DFT results

Al5P2As3 in R3m, No. 160 by GGA-PBE → average volume per atom 22 Å3/atom
rock-salt ZrC in Fm-3m, (001) surface, 4.7 Å film by GGA-PBEsol → E_vac − EF 3.1 eV; vs experiment: ZrC (Fm-3m): work function 3.5 eV
3C-silicon carbide in F-43m, No. 216 by TPSS (remark: doubtful: it includes the strain energy of another functional's geometry) → ΔHf -0.4 eV atom⁻¹; vs experiment: formation enthalpy -65 kJ/mol (β, 298.15 K)
palladium, (001) surface plane, 5.9 Å slab by r²SCAN → electronic density of states near the Fermi level (within about 0.2 eV) 2.118 states/eV per atom
Pb2STe in R-3m, No. 166, (11-20) surface plane, 8.7 Å slab by LDA → theoretical band gap 1.0 eV
rock-salt cesium chloride in Fm-3m, No. 225, (001) surface plane, 10.4 Å slab by GGA-PBEsol → ionization potential 5.8 eV; vs experiment: CsCl (Pm-3m): ionisation energy 7.71 eV (photoelectric threshold)
Pb3S2Se in P-3m1, No. 164, (11-20) surface plane, 6.3 Å slab by GGA-PBEsol → theoretical band gap 0.0 eV
InGaAl2Sb4 in Cm, No. 8, (010) surface plane, 4.4 Å slab by GGA-PBEsol → ionization potential 5.0 eV